DFT results

| crystal | symmetry | system | functional | remark | result | measured |
|---|---|---|---|---|---|---|
| Sc-Nb-Ni-Sn compound ScNbNi$_2$Sn$_2$ | I-42d | (114) surface plane, NSP calculation | r²SCAN | may be polar | γ$_{surf}$ 2.10 J m⁻² | - |
| zirconium nitride (Zr$_6$N) | P-3m1 | (11-23) surface plane | r²SCAN | - | γ$_{surf}$ 1.92 J m⁻² | - |
| Zr2IrZn | P21/m | (10-1) surface | BEEF-vdW, on RPBE's structures | - | energy of adsorption E$_{ad}$ of hydrogen at the BEEF-vdW level -0.48 eV | - |
| LuTi8Nb8Sb7O48 | P1 | (110) surface | r²SCAN | - | γ$_{surf}$ 0.92 J m⁻² | - |
| Tl-Pb-Bi compound Tl$_5$PbBi$_2$ | Pbam | - | r²SCAN | - | mass density 10.95 g cm⁻³; energy relative to competing phases 12 meV atom⁻¹; cohesive energy (E$_{coh}$) 2.24 eV atom⁻¹; electronic density of states at the Fermi level N(E$_F$) 0.34 per eV per atom | - |
| K$_2$GeSe$_3$ | P-1 | - | r²SCAN+rVV10 | - | compression modulus 18 GPa | - |
| La3InTe6 | Cmc21 | - | r²SCAN+rVV10 | - | G-modulus 18 GPa; elastic modulus (E) 46 GPa | - |
| AlZr$_2$C MAX phase | - | (20-21) surface plane | r²SCAN | - | γ$_{surf}$ 1.83 J m⁻² | - |
| Ni-Rh compound Ni$_3$Rh$_2$ | Immm | - | r²SCAN | - | current spin polarization P (majority minus minority) 14 %; smallest unscreened plasma frequency for any polarisation direction 4.97 eV; max. eigenvalue of the ω$_p$ tensor 6.97 eV; ρ$_{0λ}$ 6.8 10⁻¹⁶ Ω m²; ρ$_{0λ}$ along the optimal transport axis 5.1 10⁻¹⁶ Ω m²; resistivity scaling figure of merit ρ$_0$ × λ (worst axis) 9.3 10⁻¹⁶ Ω m² | - |
| Ba-Ag-Al compound Ba$_2$Ag$_5$Al$_5$ | Cmmm | - | r²SCAN | - | compression modulus 67 GPa | - |
| HfLiON | P4/mmm | - | HSE06 | - | computed smallest valence-to-conduction band separation at the same k-point 0.73 eV; computed E$_g$ (with SOC) 0.61 eV | - |
| TiGaLaCaO6 | Pc | - | r²SCAN+U | - | computed band gap 3.87 eV | - |
| zirconium lead silicide (Zr$_5$Pb$_3$Si) | P6$_3$/mcm | (11-20) surface plane | r²SCAN | - | vacuum work function 3.99 eV | - |
| 4H-SrMnO3 | P63/mmc | - | r²SCAN+U | - | elongation of the equilibrium crystal shape 1.32; equilibrium crystal shape (ECS) flatness 1; Wulff area fraction of the main facet family 38 %; area-averaged γ of the equilibrium crystal shape (ECS) 1.21 J m⁻²; formation energy of a 5-nanometer particle -2.436 eV atom⁻¹; sphericity of the equilibrium crystal shape 0.93 | - |
| ordered Ag$_2$AlBTe$_{0.125}$S$_{3.875}$ | P1 | - | B3LYP | - | E$_f$ -0.65 eV atom⁻¹ | - |
| lanthanum aluminum oxide (La$_3$Al$_2$O$_7$) | I4/mmm | neutral V$_{\mathrm{O}}$ defect | r²SCAN | - | change in total supercell magnetisation on introducing a vacancy 0.00 Bohr magnetons | - |
| Al$_2$SeS$_2$ | I4$_1$md | (100) surface plane | r²SCAN | - | γ$_{surf}$ 0.63 J m⁻² | - |
| strontium aluminum oxide (Sr$_{12}$Al$_{14}$O$_{33}$) | I-4 | Cd$_{\mathrm{Al}}$ defect | the study of a defect (r²SCAN, against HSE06's band edges, with one trapped carrier's self-interaction removed) | - | ΔH$_f$ of the defect at E$_F$ = E$_{VBM}$ + E$_g$/2 in its most favorable growth limit 0.01 eV | - |
| Th$_3$GeO$_8$ | I-42m | - | HSE06 | - | computed smallest valence-to-conduction band separation at the same k-point 6.09 eV | - |
| B2 BeRh | - | - | r²SCAN | - | G-modulus 113 GPa; elastic modulus (E) 291 GPa | - |
| Na$_3$SiO$_3$NH$_2$ | P-1 | - | r²SCAN | - | V/N 10.7 Å³/atom | - |
| Zr-Pt-Ga compound ZrPtGa | P-62c | - | r²SCAN | - | compression modulus 170 GPa | - |
| Hf$_4$CO | P2$_1$/c | - | r²SCAN | - | mass density 13.07 g cm⁻³; energy relative to competing phases 62 meV atom⁻¹; cohesive energy (E$_{coh}$) 7.28 eV atom⁻¹; electronic density of states at the Fermi level N(E$_F$) 0.31 per eV per atom | - |
| europium indium oxide (Eu$_3$InO) | Pm-3m | (210) surface plane | r²SCAN+rVV10 | - | γ$_{surf}$ 0.98 J m⁻² | - |
| sodium zinc germanide (NaZnGe) | P2$_1$/c | (011) surface plane | r²SCAN | - | γ$_{surf}$ 0.57 J m⁻² | - |
| TiMnNdCaO$_6$ | Pc | - | r²SCAN | - | V/N 11.5 Å³/atom | - |
| wolframite-type MgMoO4 | P2/c | - | DD-r²SCANH with spin-orbit coupling | - | computed band gap 4.74 eV | MgMoO4 (C2/m): optical gap = 4.97 eV (the energy at which the edge's Urbach tails converge, from 100 to 500 K, by optical absorption, on a single crystal) |
| BeCu$_2$SiTe$_4$ | I-42m | - | r²SCAN+rVV10 | - | mass density 5.64 g cm⁻³; energy relative to competing phases 33 meV atom⁻¹; cohesive energy (E$_{coh}$) 3.52 eV atom⁻¹ | - |
| ordered BeSn$_{0.5}$Si$_{0.5}$As$_2$ | I-4 | - | G0W0@r²SCAN | - | computed E$_g$^G₀W₀ 1.52 eV | - |
| ThPd | Pnma | (211) surface | r²SCAN | - | γ$_{surf}$ 1.26 J m⁻² | - |
| cadmium beryllium sulfide (Cd$_3$BeS$_4$) | Pmn2$_1$ | - | r²SCAN+rVV10 | - | mass density 4.52 g cm⁻³; energy relative to competing phases 19 meV atom⁻¹; cohesive energy (E$_{coh}$) 3.40 eV atom⁻¹ | - |
| tungsten nitride (W$_5$N$_6$) | P6$_3$/mcm | C$_{\mathrm{i}}$ defect | r²SCAN | - | C-induced change in net cell magnetic moment (one atom added) 0.00 Bohr magnetons | - |